Formula; Symmetry; Case; Theory; Remark; Result; experiment
Mg3GeO4; Cm; -; rev-vdW-DF2; -; mean bond length between the Mg site and its 4 nearest neighbours 2.098 Å; -
rhombohedral Cd2BVO6; R3; using the Mg2BVO6 cell parameters; HSE03; -; theoretical direct band gap 3.754 eV; -
hexagonal Zn4InGaO7; P63/mmc; -; HSE06; -; theoretical bandgap energy 2.63 eV; Zn4InGaO7 (amorphous): optical gap 2.85 eV (298 K, nominal target composition, film Zn content differs, Tauc plot)
monoclinic HfZrSe4; C2/m; (100) plane strained biaxially by +1.5%; PET-OMat-S+D3(BJ) (machine-learned potential); without LO-TO splitting; highest-frequency Γ mode without LO–TO splitting 236 1/cm; -
trigonal PbZnSe2; P3m1; at 2 GPa; PBE; -; electron band mass 0.35 m_e; -
Y2InGaO6; P-6m2; -; PBE0@PBE; -; theoretical bandgap energy 4.66 eV; -
tetragonal Th2Ag; I4/mcm; using the Th2In cell parameters; r²SCAN+D3(BJ)-ATM; -; N(E) within ~0.2 eV of EF 1.324 states/eV per atom; -
CsCl-type CoSi; -; -; PET-OMat-S (machine-learned potential); -; relative energy E_rel (reference: P213 structure) 201.2 meV atom⁻¹; -
trigonal W2MoTe6; P3m1; -; rVV10; -; directional harmonic mean hole mass ⟨1/mh*⟩⁻¹ 1.387 m_e; -
orthorhombic CO2; Ima2; (010) plane strained biaxially by +2%; PBE+D3(BJ); -; "elastic strain energy 7.121 meV atom⁻¹; direction-averaged in-plane stress σip (positive for tension) 6.154 GPa"; -
monoclinic In2GaAlP4; Cm; -; WC; doubtful: it includes the strain energy of another functional's geometry; formation energy per atom -0.33 eV/atom; -
rhombohedral Cs4ZrGeCl12; R-3m; -; PBEsol; -; formation energy per atom -1.80 eV/atom; -
Hf2VSe6; -; two-dimensional crystal; PBE; -; "unit-cell parameter a 3.650 Å; b lattice parameter 18.97 Å; mean distance to the closest neighbouring atom 2.608 Å; vertical height h between the lowest and highest atoms 3.231 Å"; -
Fe7Pt8Ni; Cmmm; -3% biaxial strain in the (001) plane, other dimensions held; PBEsol; -; "N(E) within ~0.4 eV of EF 0.913 states/eV per atom; degree of spin polarisation around EF -21.42 %; maximum local spin moment 2.775 μB; elastic strain energy 46.57 meV atom⁻¹; direction-averaged in-plane stress σip (positive for tension) -19.97 GPa"; -
NaMnAs; P4/nmm; -; PBE; -; cell volume per atom 19.9 Å³ per atom; volume 20.87 Å³/atom (diffraction)
trigonal FeNiO2; P3m1; (0001) plane strained biaxially by -2.4%; SevenNet-0 (machine-learned potential); -; "elastic strain energy 8.680 meV atom⁻¹; direction-averaged in-plane stress σip (positive for tension) -5.487 GPa"; -
tetragonal NaAgSe; I4/mmm; -; PBE; -; second-order elastic constant C44 -0.37 GPa; -
rhombohedral Sb; -; at 8 GPa; PBE; -; mean magnitude of the group velocity on the Fermi surface 6.875 10⁵ m/s; -
orthorhombic FeCo2Ga; Cmmm; (001) plane strained biaxially by +3%; PBEsol; -; cell volume per atom 11.7 Å³ per atom; unstrained FeCo2Ga (Fm-3m): volume 11.80 Å³/atom (diffraction)
tetragonal NbAs; I41md; +3.6% [001] uniaxial strain, lateral dimensions fixed; PBEsol; -; "elastic strain energy 14.69 meV atom⁻¹; longitudinal stress in uniaxial tension (+) or compression (−) 7.651 GPa"; -
alpha-MnS; -; (001) plane strained biaxially by -2.4%; rev-vdW-DF2; not the ground state; "N(E) within ~0.2 eV of EF 0.661 states/eV per atom; mean magnitude of the group velocity on the Fermi surface 5.481 10⁵ m/s; degree of spin polarisation around EF -22.93 %; maximum local spin moment 3.801 μB; elastic strain energy 10.89 meV atom⁻¹; direction-averaged in-plane stress σip (positive for tension) -4.413 GPa"; unstrained MnS (α, Fm-3m): ordered moment 5 μB (for Mn, 4.2 K)
zinc-blende VN; F-43m; -; PET-OMAD-S (machine-learned potential); -; formation energy per atom -1.00 eV/atom; VN (Fm-3m): formation enthalpy -52 kcal/mol (298 K)
tetragonal RuCoTiSi6; I4mm; -; PET-OMat-S (machine-learned potential); -; formation energy per atom -0.34 eV/atom; -
cubic perovskite PbTiO3; -; -; PBEsol; without LO-TO splitting; highest-frequency Γ mode without LO–TO splitting 485 1/cm; PbTiO3 (tetragonal, P4mm): highest zone-centre phonon 794 cm⁻¹ (single crystal, A1(LO3) mode, Raman)